beryllium titanium nitride (Be4TiN4) (P63mc) / DFT-PBE / density: 3.31 g/cm³ / cohesive energy: 5.69 eV/atom
Mo6Cr2CN (Fm-3m) / DFT-r2SCAN / volume: 14 Å³/atom
potassium thallium vanadium sulfide (K2TlVS4) (I-42m) / DFT-r2SCAN / volume: 28 Å³/atom
sodium beryllium phosphide (NaBeP) (P63/mmc) / DFT-r2SCAN / electronic permittivity by r2SCAN: 6.53
NbRhSn (F-43m) / DFT-PBE / density: 8.77 g/cm³ / energy above competing phases: -118 meV/atom / cohesive energy: 5.78 eV/atom; vs experiment: density 9.06 g/cm³ (AgAsMg type, powder, X-ray density)
rubidium lithium chromium fluoride (Rb2LiCrF6) (Fm-3m) / r²SCAN+U / density: 4.20 g/cm³
Mo2YSi2C (P4/mmm) / DFT-r2SCAN / volume: 16 Å³/atom
nickel oxide (Ni5O8) (R-3m) / DFT-r2SCAN / density: 5.54 g/cm³ / cohesive energy: 4.46 eV/atom / states at Fermi level: 0.37 per eV per atom
gold chloride (AuCl) (I41/amd) / rev-vdW-DF2 / volume: 25 Å³/atom
LaO2H (I4/mcm) / r²SCAN+rVV10 / net magnetic moment: 0.0 μB/atom
lithium magnesium zinc nitride (Li3Mg2ZnN3) (Imm2), gap: HSE06, wavelength: 400, thickness: 500 / r²SCAN with independent particles and HSE06's gap / electronic permittivity by independent particles: 4.64
RbMgRu4AlAs3 (I4/mmm) / DFT-r2SCAN / volume: 20 Å³/atom
chalcopyrite In0.5Al0.5As / DFT-HSE06 / calculated least direct gap: 1.64 eV
strontium yttrium tantalum oxide (Sr2YTaO6) (R-3) / DFT-HSE06 / calculated least direct gap: 5.56 eV / density: 6.37 g/cm³ / energy above competing phases: 10 meV/atom; vs experiment: Sr2YTaO6 (P21/c): band gap 4.7 eV (powder, diffuse reflectance)
potassium uranium phosphide (K5UP4) (Cmc21) / DFT-PBE / largest atomic moment: 0.14 μB / magnetisation: 0.02 T / size of the spin polarisation at Fermi level: 22 % / lead of parallel spins over the best other order: 16 meV per magnetic atom
MgSeO3·6H2O (R3) / r²SCAN+rVV10 / net magnetic moment: 0.0 μB/atom
V2O5P (Fddd) / DFT-PBE / shear modulus: 77 GPa / Young's modulus: 200 GPa
calcium nickel manganese oxide (Ca3NiMn6O16) (Cm) / DFT-r2SCAN / formation energy: -2.3 eV/atom
barium nickel fluoride (Ba2NiF6) (P-3m1) / DFT-PBE / volume: 15 Å³/atom
Sr2BeN2 (R-3m) / DFT-r2SCAN / density: 3.47 g/cm³ / energy above competing phases: 32 meV/atom / cohesive energy: 4.35 eV/atom
SiS2 (P41212) / HSE06+D3 / volume: 21 Å³/atom; vs experiment: SiS2 (I-42d): volume 21.34 Å³/atom (diffraction)
Co3Pt4Cu (I4/mmm) / DFT-r2SCAN / density: 15.61 g/cm³ / energy above competing phases: 24 meV/atom / cohesive energy: 5.23 eV/atom / states at Fermi level: 0.54 per eV per atom
barium scandium aluminum telluride (Ba2ScAlTe5) (Cmc21) / r²SCAN+rVV10 / density: 5.29 g/cm³ / energy above competing phases: 8 meV/atom / cohesive energy: 4.29 eV/atom
calcium thorium oxide (CaThO3) (R3c) / DFT-HSE06 / volume: 16 Å³/atom
calcium lutetium magnesium oxide (CaLu2MgO5) (Cmcm) / DFT-PBE / calculated band gap: 3.7 eV
RbKN2O6 (R3m) / DFT-HSE06 / calculated band gap: 5.2 eV
Li2MgTiO4 (Aem2) / DFT-r2SCAN / calculated least direct gap: 2.68 eV
sodium manganese oxide (NaMn4O8) (C2/m) / DFT-r2SCAN / density: 3.81 g/cm³ / cohesive energy: 4.85 eV/atom / states at Fermi level: 0.12 per eV per atom
thallium manganese zirconium fluoride (TlMnZrF7) (Cmcm) / r²SCAN+U+rVV10 / formation energy: -3.3 eV/atom
U9B2N9 (Cmmm) / DFT-r2SCAN / largest atomic moment: 1.56 μB / magnetisation: 0.00 T / size of the spin polarisation at Fermi level: 0.0 %
manganese chloride (MnCl4) (P2/c) / PBEsol+DMFT at 600 K, paramagnetic / largest instantaneous local moment along one axis by DMFT: 3.35 μB / paramagnet's largest lasting local moment along one axis by DMFT: 3.1 μB / gap of the paramagnet by DMFT: 1.3 eV
Li2GeO3 (Cmc21) / DFT-PBE / formation energy: -2.0 eV/atom